Simulation summary

With r2SCAN+rVV10, we obtain for Li10Co5I24 [P-1] a crystal density of 4.91 g/cm^3, an energy relative to competing phases of 67 meV/atom and an E$_{coh}$ of 2.68 eV/atom.
As measured, Sr2MnMoO6 (P21/c) has a volume of 12.81 Å³/atom (diffraction). With PBEsol, we obtain for Sr$_2$MnMoO$_6$ [No. 225] an average volume per atom of 11 Å³ per atom.
With r2SCAN, we obtain for Gd$_2$ONH [No. 156] a formation enthalpy of -2.1 eV/atom.
Calculations on Rh$_3$Sn [No. 139] (no spin) with r2SCAN yield a modulus of rigidity of 85 GPa and a Young's modulus E of 227 GPa.
Experimentally, SrCeO3 (Pnma) has a density of 5.854 g/cm³ (perovskite, from unit-cell volume). Calculations on strontium cerate (SrCeO$_3$) [No. 62] with PBE yield a crystal density of 5.64 g/cm^3, an energy relative to competing phases of 10 meV/atom and an E$_{coh}$ of 6.24 eV/atom.
With r2SCAN+U, we obtain for Ca$_2$FeTaO$_6$ [No. 225] a net spin moment of 0.0 μ_B/atom.
With r2SCAN, we obtain for CuCr$_2$Te$_3$I [No. 46] a theoretical energy band gap of 0.0 eV.
Calculations on MnFeF$_4$ [No. 109] with r2SCAN+U+rVV10 yield a maximum altermagnetic spin splitting of 0.32 eV, a mean altermagnetic band splitting of 0.067 eV and an energy of the lowest non-altermagnetic order relative to the lowest altermagnetic order of 7.6 meV per magnetic atom.